Calculated properties

Within PET-OMat-S+D3(BJ) (machine-learned potential), Cu3TaSe3S [R3m] is found to have a mean atomic volume of 21.1 Å^3/atom.

Within CHGNet 0.3.0 (machine-learned potential), zirconium(IV) oxide [P4_2/nmc] is found to have a mean atomic volume of 11.7 Å^3/atom. Experiment gives it a volume of 11.16 Å³/atom (diffraction).

Within r2SCAN, MgZn2Si2GeP6 [Cm] is found to have a mean atomic volume of 20.1 Å^3/atom.

Within PBE+D3(BJ), Sn3PbI8 [P-3m1] is found to have a mean atomic volume of 40.6 Å^3/atom.

K2BrCl [P4/mmm] was studied in r2SCAN, where its mean atomic volume equals 33.7 Å^3/atom.

wurtzite ZnSe [P63mc] was studied in PBE, where its mean atomic volume equals 23.5 Å^3/atom. In the lab, it shows a volume of 22.39 Å³/atom (diffraction).

Within PBEsol+D3, Ga3AsPSb [P1] is found to have a mean atomic volume of 23.6 Å^3/atom.

WMoSi4 [C2/m] was studied in SevenNet-0 (machine-learned potential), where its mean atomic volume equals 13.7 Å^3/atom.

the Mg-Al compound MgAl2 [P-3m1] was studied in EAM (force field), where its mean atomic volume equals 18.4 Å^3/atom.

Within PBE, the silver zinc tin oxide Ag2ZnSnO4 [C2/m] is found to have a mean atomic volume of 14.1 Å^3/atom.

the cesium rubidium hydride CsRb3H4 [Pm-3m] was studied in r2SCAN, where its mean atomic volume equals 28.6 Å^3/atom.

In3Ga3Se4Te2 [Cm] was studied in PET-MAD-S 1.6+D3(BJ) (machine-learned potential), where its mean atomic volume equals 28.8 Å^3/atom.